A neutral S vacancy in Ga2SeS (space group R-3m) (32-atom cell) was studied in GW (G0W0 from r2SCAN), where its calculated width of the largest electronic gap close to EF equals 1.149 eV and its calculated gap between the highest occupied and lowest unoccupied levels equals 1.149 eV.
The (100) surface of CsRbPdSe2 (space group Imm2) (15.3 Å film) was studied in DFT-HSE06, where its calculated minimum vertical band gap equals 0.803 eV.
Within WC, a Hg atom occupying a Zn lattice site (Hg_Zn) (site 2 of 2) in ordered Mg₀.₂Cd₀.₄Zn₀.₄O (space group #8) (1 out of 6) is found to have a calculated width of the largest electronic gap close to EF of 0.267 eV and a calculated gap between the highest occupied and lowest unoccupied levels of 0.267 eV.
the PtBa₄P (001) surface (space group #15) (d_slab = 9.5 Å) was studied in r2SCAN+SOC, where its near-Fermi-level density of states (DOS, window half-width ≈ 0.2 eV) equals 0.842 states/eV per atom.
When Gd2OS2 (P21/c) is measured, the volume is 19.89 Å³/atom (293 K, diffraction). Within PET-OMat-S+D3(BJ) (machine-learned potential), Gd2OS2 (space group P21/c) is found to have a volume of 19.5 A^3/atom.
Within DFT-PBEsol, LiPoO2Br (space group P21/m) is found to have a calculated minimum vertical band gap of 3.361 eV.
Within DFT-r2SCAN, Sr2Y2Cu2SeSTe4 (space group Amm2) is found to have an absorption edge at α = 10 μm⁻¹ of 2.529 eV, a R(589 nm) of 29.04 %, a refractive index at 589 nm of 3.312, an optical constant k at λ = 589 nm of 0.277, a refractive index at 193 nm of 2.065 and an optical constant k at λ = 193 nm of 2.026.
the ordered Cd₀.₂Zn₀.₈S₀.₂Se₀.₈ (100) surface (space group #119) (d_slab = 6.0 Å) was studied in DFT (LDA), where its valence band maximum below the vacuum level equals 5.62 eV.
Within DFT-r2SCAN, a Se atom occupying a Sb lattice site (Se_Sb) (site 4 of 4) in Ga₅InSb₆ (space group #146) (1 out of 24) is found to have a unit cell dimension a of 7.585 Å, a lattice constant c of 21.57 Å, a ⟨d⟩ from the doped site to its 4 NNs of 2.662 Å and a change in average atomic volume of 0.203 %.
Within AM05, the (001) surface of TaV2N (space group C2/m) (11.3 Å film) is found to have an electron work function of 2.82 eV.
A neutral H interstitial (Hᵢ) in U₃Si₂C₂ (space group #139) (35-atom simulation cell) was studied in DFT-PBEsol, where its near-Fermi-level density of states (DOS, window half-width ≈ 0.4 eV) equals 1.473 states/eV per atom, its spin polarisation near the Fermi level equals 43.25 %, its total spin magnetic moment of the cell equals 20.12 Bohr magnetons and its maximum atom-resolved spin moment equals 1.234 Bohr magnetons.
Within DFT-PBEsol, a neutral O interstitial (Oᵢ) in PtRhYSi₂ (space group #119) (vs. pure elements, 25 atoms/cell) is found to have a formation energy of -1.97 eV.
the Pd₄PtTa₂ (100) surface (space group #12) (d_slab = 8.9 Å) was studied in DFT-HSE06, where its near-Fermi-level density of states (DOS, window half-width ≈ 0.2 eV) equals 0.462 states/eV per atom.
Within DFT-HSE06, the Ga₃ZnY₂ (112̄0) surface (space group #156) (d_slab = 4.3 Å) is found to have a near-Fermi-level density of states (DOS, window half-width ≈ 0.2 eV) of 0.498 states/eV per atom.
Within DFT-HSE06, a film with its surfaces parallel to the (110) planes of Ga₂AuPt (ca. 9 Å thick, in the ordered crystal's own setting, outermost Ga sites occupied by In) is found to have a calculated energy gap of 0.00 eV.
Within DFT-HSE06, the (010) surface of Ba2Bi2O2Te3 (space group C2/m) (8.7 Å film) (remark: doubtful: it includes the strain energy of another functional's geometry) is found to have a surface energy γ of 0.40 J/m2.
the RuMgO₄ (001) surface (space group #13) (d_slab = 7.6 Å) was studied in BEEF-vdW, where its near-Fermi-level density of states (DOS, window half-width ≈ 0.2 eV) equals 0.581 states/eV per atom.
Within DFT-PBEsol, a neutral Ta-site vacancy (V_Ta) (site 3 of 5) in ordered Ta₂.₅Nb₁.₅CN (space group #156) (vs. pure elements, 48 atoms/cell) is found to have a formation energy of 3.16 eV.
A neutral N-site vacancy (V_N) in TaTi₃N (space group #221) (40-atom simulation cell) was studied in GAM, where its near-Fermi-level density of states (DOS, window half-width ≈ 0.4 eV) equals 0.749 states/eV per atom.
SrSO₂ (space group #41) was studied in LAK (remark: doubtful), where its electron effective mass equals 5.47 m0.
Within SevenNet-0 (machine-learned potential), a vanadium atom occupying a Mo lattice site (site 1 of 3) in SnMo₃S₇Te (space group #156) (1 out of 9) (remark: doubtful: it includes the strain energy of another functional's geometry) is found to have a substitution energy E_sub of 0.35 eV.
The (110) surface of NbCo2Ga (space group Fm-3m) (6.2 Å film) was studied in BEEF-vdW (remark: doubtful: it includes the strain energy of another functional's geometry), where its surface energy γ equals 2.05 J/m2.
In experiments on bulk CdS (P63mc), the band gap is 2.5 eV. Within GAM, the (112̄0) facet of cadmium sulfide (CdS) (space group #160) (d_slab = 8.2 Å) is found to have a calculated minimum vertical band gap of 2.057 eV.
Measurements on InAs (F-43m) find an ionisation energy of 5.3 eV (photoemission threshold). The (001) facet of indium arsenide (InAs) (space group #136) (d_slab = 4.3 Å) was studied in DFT-HSE06, where its valence band maximum below the vacuum level equals 5.78 eV.